Simulation summary

SnHfSe$_4$ (Cmmm, orthorhombic)
functional: PBE
density of states within about 0.2 eV of the Fermi energy: 0.209 states/eV per atom

HfZrCoP (Pm)
functional: PBE
density of states within about 0.2 eV of the Fermi energy: 0.783 states/eV per atom

zinc metasilicate (Pnma, orthorhombic)
functional: SevenNet-0 (machine-learned potential)
volume per atom: 8.6 Å3/atom
experiment: ZnSiO3 (C2/c): volume = 11.05 Å³/atom (diffraction)

titanium tetrachloride (P2/c, monoclinic)
functional: GW (G0W0 from PBEsol)
calculated E$_g$: 4.77 eV